Experimentally, Nb2O5 (C2/c) has a density of 5.29 g/cm³ (B, X-ray). Experimentally, Nb2O5 (orthorhombic T-phase, Pbam) has a band gap of 3.42 eV (powder, UV-vis spectroscopy). Experimentally, Nb2O5 (phase not stated) has a band gap of 3.4 eV (approximate). When B-Nb2O5 (space group C2/c) is calculated with HSE06, the computed direct gap Eg^dir is 4.27 eV, the bandgap calculated with spin–orbit coupling (SOC) is 4.11 eV, the D_calc is 5.24 g/cm³ and the E_hull (compound itself excluded from the hull) is 20 meV/atom.
We ran r²SCAN on the (001) face of orthorhombic Ti3N2 (space group Immm, #71) and found that its γ_surf is 1.84 J/m².